Calculated properties

DFT-r2SCAN predicts that monoclinic Y2Zr2O7 (C2/m, no. 12) has an elastic constant C44 of 12.6 GPa, an elastic constant C55 of 47.6 GPa, an elastic constant C66 of 39.9 GPa, an elastic constant C15 of -15.8 GPa, an elastic constant C25 of 31.8 GPa and an elastic constant C35 of 4.0 GPa. r2SCAN+U gives monoclinic SrMoF7 (P21, no. 4) an elastic constant C11 of 78.2 GPa, an elastic constant C12 of 46.4 GPa, an elastic constant C13 of 43.4 GPa, an elastic constant C22 of 108 GPa, an elastic constant C23 of 37.7 GPa and an elastic constant C33 of 101 GPa. DFT-r2SCAN gives orthorhombic CaLaPt10 (Pmmm, no. 47) an elastic constant C44 of 68.1 GPa, an elastic constant C55 of 75.4 GPa and an elastic constant C66 of 76.1 GPa. DFT-r2SCAN gives monoclinic V5W2Mo5 (C2/m, no. 12) an elastic constant C46 of 1.1 GPa. DFT-r2SCAN gives monoclinic RhPt3Sb4 (P2/m, no. 10) an elastic constant C46 of 0.7 GPa. DFT-r2SCAN predicts that monoclinic La4Sn2O (P21/m, no. 11) has an elastic constant C46 of 0.2 GPa. DFT-r2SCAN gives monoclinic NaNdP4O12 (P21/c, no. 14) an elastic constant C44 of 24.8 GPa, an elastic constant C55 of 30.2 GPa, an elastic constant C66 of 41.4 GPa, an elastic constant C15 of 2.0 GPa, an elastic constant C25 of -0.1 GPa and an elastic constant C35 of 4.0 GPa. DFT-r2SCAN gives triclinic CuV2O6 (P-1, no. 2) an elastic constant C45 of -2.5 GPa, an elastic constant C46 of -5.6 GPa and an elastic constant C56 of -0.6 GPa. r2SCAN+rVV10 gives C14H14Mn2N2O16P2 (P-1) an elastic constant C11 of 60.4 GPa, an elastic constant C12 of 30.0 GPa, an elastic constant C13 of 36.6 GPa, an elastic constant C22 of 61.0 GPa, an elastic constant C23 of 19.7 GPa and an elastic constant C33 of 74.8 GPa. r2SCAN+rVV10 gives cubic K2PtBr6 (Fm-3m) an elastic constant C11 of 28.7 GPa, an elastic constant C12 of 15.6 GPa and an elastic constant C44 of 12.6 GPa. When K2PtBr6 (Fm-3m) is measured, the C11 is 21.6 GPa (Brillouin scattering / ultrasonics), the C12 is 12 GPa (Brillouin scattering / ultrasonics) and the C44 is 8.5 GPa (Brillouin scattering / ultrasonics). DFT-r2SCAN predicts that Mn2Pd6Sb (C2/m) has an elastic constant C11 of 204 GPa, an elastic constant C12 of 127 GPa, an elastic constant C13 of 108 GPa, an elastic constant C22 of 185 GPa, an elastic constant C23 of 119 GPa and an elastic constant C33 of 223 GPa. DFT-r2SCAN gives tetragonal RuPd4 (I4/m, no. 87) an elastic constant C16 of -31.7 GPa. DFT-r2SCAN gives tetragonal La4Ag3 (I4/mmm, no. 139) an elastic constant C11 of 55.8 GPa, an elastic constant C12 of 22.5 GPa, an elastic constant C13 of 31.3 GPa, an elastic constant C33 of 51.1 GPa, an elastic constant C44 of 21.7 GPa and an elastic constant C66 of 23.8 GPa. r2SCAN+rVV10 predicts that Ge5Te6 (C2/m) has an elastic constant C11 of 73.2 GPa, an elastic constant C12 of 30.0 GPa, an elastic constant C13 of 39.3 GPa, an elastic constant C22 of 61.1 GPa, an elastic constant C23 of 30.5 GPa and an elastic constant C33 of 64.9 GPa. DFT-r2SCAN gives SrLaPd4In2 (P-6m2) an elastic constant C11 of 130 GPa, an elastic constant C12 of 65.6 GPa, an elastic constant C13 of 37.2 GPa, an elastic constant C33 of 73.7 GPa and an elastic constant C44 of 23.6 GPa. r2SCAN+rVV10 gives CsGaSe2-mC64 an elastic constant C46 of 0.0 GPa. DFT-r2SCAN predicts that tetragonal Ca5Mg (P4/mmm, no. 123) has an elastic constant C11 of 35.0 GPa, an elastic constant C12 of 7.7 GPa, an elastic constant C13 of 18.3 GPa, an elastic constant C33 of 21.6 GPa, an elastic constant C44 of 19.6 GPa and an elastic constant C66 of 13.0 GPa. r2SCAN+rVV10 gives orthorhombic Ba2SrSnO (Imma, no. 74) an elastic constant C44 of 37.1 GPa, an elastic constant C55 of 31.1 GPa and an elastic constant C66 of 37.8 GPa. DFT-r2SCAN predicts that tetragonal MgZr3 (P4/mmm, no. 123) has an elastic constant C11 of 136 GPa, an elastic constant C12 of 33.1 GPa, an elastic constant C13 of 61.3 GPa, an elastic constant C33 of 92.4 GPa, an elastic constant C44 of 59.4 GPa and an elastic constant C66 of 20.9 GPa. r2SCAN+U gives β-LiFePO4 an elastic constant C44 of 68.3 GPa, an elastic constant C55 of 50.1 GPa and an elastic constant C66 of 45.9 GPa. DFT-r2SCAN gives MgCoNiGa (F-43m) an elastic constant C11 of 185 GPa, an elastic constant C12 of 98.3 GPa and an elastic constant C44 of 105 GPa. r2SCAN+rVV10 predicts that orthorhombic MgCdTe2 (Pmn21, no. 31) has an elastic constant C11 of 58.8 GPa, an elastic constant C12 of 33.7 GPa, an elastic constant C13 of 28.3 GPa, an elastic constant C22 of 57.4 GPa, an elastic constant C23 of 27.5 GPa and an elastic constant C33 of 67.6 GPa. DFT-r2SCAN predicts that tetragonal MgRh4Ge6 (I-42m, no. 121) has an elastic constant C11 of 249 GPa, an elastic constant C12 of 88.7 GPa, an elastic constant C13 of 90.1 GPa, an elastic constant C33 of 261 GPa, an elastic constant C44 of 71.9 GPa and an elastic constant C66 of 43.9 GPa. r2SCAN+U predicts that rhombohedral GdNiO3 (R-3c, no. 167) has an elastic constant C11 of 292 GPa, an elastic constant C12 of 168 GPa, an elastic constant C13 of 122 GPa, an elastic constant C33 of 287 GPa, an elastic constant C44 of 88.8 GPa and an elastic constant C14 of -7.3 GPa. DFT-r2SCAN gives tetragonal K3NiO2 (P42/mnm, no. 136) an elastic constant C11 of 68.6 GPa, an elastic constant C12 of 41.7 GPa, an elastic constant C13 of 19.1 GPa, an elastic constant C33 of 37.4 GPa, an elastic constant C44 of 8.8 GPa and an elastic constant C66 of 33.8 GPa. DFT-r2SCAN gives monoclinic Rh2Ga9 (Pc, no. 7) an elastic constant C46 of -8.3 GPa. DFT-r2SCAN predicts that monoclinic TiV2Se4 (C2/m, no. 12) has an elastic constant C44 of 54.9 GPa, an elastic constant C55 of 47.8 GPa, an elastic constant C66 of 48.7 GPa, an elastic constant C15 of -10.5 GPa, an elastic constant C25 of 17.2 GPa and an elastic constant C35 of 21.7 GPa. r2SCAN+rVV10 predicts that triclinic C8H10Br3Cu2NO2 (P-1, no. 2) has an elastic constant C45 of -0.5 GPa, an elastic constant C46 of 0.4 GPa and an elastic constant C56 of 4.5 GPa. DFT-r2SCAN gives cubic Sc2RuIr (Fm-3m, no. 225) an elastic constant C11 of 293 GPa, an elastic constant C12 of 105 GPa and an elastic constant C44 of 70.1 GPa. r2SCAN+U gives Mn3(P2O7)2 (P-1) an elastic constant C11 of 120 GPa, an elastic constant C12 of 46.7 GPa, an elastic constant C13 of 39.4 GPa, an elastic constant C22 of 60.1 GPa, an elastic constant C23 of 29.4 GPa and an elastic constant C33 of 103 GPa. DFT-r2SCAN gives cubic V6FeIr (Pm-3, no. 200) an elastic constant C11 of 428 GPa, an elastic constant C12 of 115 GPa and an elastic constant C44 of 91.9 GPa. DFT-r2SCAN predicts that trigonal HfV3C2As2 (P3m1, no. 156) has an elastic constant C11 of 340 GPa, an elastic constant C12 of 115 GPa, an elastic constant C13 of 141 GPa, an elastic constant C33 of 362 GPa, an elastic constant C44 of 173 GPa and an elastic constant C14 of -9.6 GPa.